DFT results

Experiment gives LiTaO3 (R3c) a volume of 10.57 Å³/atom (293 K, diffraction). We ran HSE06 on ferroelectric LiTaO3 (space group R3c, #161) and found that its V/N is 10.5 Å³ per atom.